ReVS₂Se₂ (P3m1)
functional: PBE+D3(BJ)
volume: 17.4 Å³ per atom

Cu₂InAlO₄ (C2/m), -1.6% [010] uniaxial strain
functional: PET-MAD-S 1.6 (machine-learned potential)
volume: 11.6 Å³ per atom

rutile NbO₂ (P4₂/mnm)
functional: SevenNet-l3i5 (machine-learned potential)
volume: 12.2 Å³ per atom
experiment: NbO2 (I41/a): volume 11.69 Å³/atom (diffraction)

LaMnZn₂ (P4/mmm)
functional: PET-OMat-S (machine-learned potential)
volume: 19.8 Å³ per atom